DFT results

formula & symmetry & case & method & bulk modulus [GPa] & experiment \\
\hline
tin platinum sulfide SnPtS$_4$ & P3m1, trigonal & - & PBE+D3(BJ) & 44 & - \\
zinc-blende CdSe & F-43m & - & revPBE+D3(BJ) & 52 & CdSe (P63mc): bulk modulus = 53.2 GPa (ultrasonics) \\
ordered Mg$_{0.5}$Zn$_{0.5}$HfO$_3$ & R3, rhombohedral & - & PBEsol & 161 & - \\
scandium nitride ScN & P6$_3$mc, hexagonal & fixed InN cell & LDA & 107 & ScN (Fm-3m): bulk modulus = 221 GPa (powder, synchrotron XRD in a diamond anvil cell to 53.9 GPa) \\
ordered K$_{0.5}$Li$_{0.5}$TaO$_3$ & Pmm2, orthorhombic & - & MACE-MPA-0 (machine-learned potential) & 139 & - \\
GaBP2 & P-6m2 & - & rVV10 & 50 & - \\
Cu6GeGa & Pmm2 & - & SevenNet-l3i5 (machine-learned potential) & 130 & - \\
palladium nickel silicide PdNiSi$_2$ & P4mm, tetragonal & - & PBEsol & 179 & - \\